Calculated properties

At the DFT-HSE06 level, Ta2V3 (Fmmm, orthorhombic) (pressurized to 8 GPa) (remark: without LO-TO splitting) shows a highest optical phonon frequency at Γ of 279 cm-1.
At the DFT (LDA) level, tetragonal Cu2HgI4 (remark: without LO-TO splitting) shows a highest optical phonon frequency at Γ of 162 cm-1.
At the PET-OMAD-S (machine-learned potential) level, Al2BiSbTe4 (P2/m, monoclinic) (lattice parameters set to Al2BiAsTe4 values) (remark: without LO-TO splitting) shows a highest optical phonon frequency at Γ of 241 cm-1.
According to DFT-r2SCAN, F6NiSr (R-3m, rhombohedral) (pressurized to 4 GPa) (remark: without LO-TO splitting) has a highest optical phonon frequency at Γ of 656 cm-1.
At the PET-OMAD-S (machine-learned potential) level, Ca3GaZn2 (P4/mmm, tetragonal) ((100) biaxial strain, ε = -0.5%) (remark: without LO-TO splitting) shows a highest optical phonon frequency at Γ of 180 cm-1.
At the DFT-PBEsol level, 2H-SiC (P63mc) (remark: without LO-TO splitting) shows a highest optical phonon frequency at Γ of 826 cm-1. As measured, SiC (3C (zinc blende), F-43m) has a highest zone-centre phonon of 797.5 cm⁻¹ (292 K, FTIR reflectance).
According to DFT-HSE06, Na2MgZnAs2 (P-4m2) (remark: without LO-TO splitting) has a highest optical phonon frequency at Γ of 287 cm-1.
At the DFT-PBEsol level, MnFe2ZnN (P4/mmm) (remark: without LO-TO splitting) shows a highest optical phonon frequency at Γ of 593 cm-1.
At the DFT-r2SCAN level, MgPb4S4Se (R-3m, rhombohedral) (remark: without LO-TO splitting) shows a highest optical phonon frequency at Γ of 278 cm-1.
At the EAM (force field) level, TaW4 (R-3m) (remark: without LO-TO splitting) shows a highest optical phonon frequency at Γ of 204 cm-1.
At the DFT-PBEsol level, CuLaMg2 (F-43m, cubic) (remark: without LO-TO splitting) shows a highest optical phonon frequency at Γ of 239 cm-1.
According to DFT-PBEsol, Nb3Ta (Fm-3m) (remark: without LO-TO splitting) has a highest optical phonon frequency at Γ of 210 cm-1.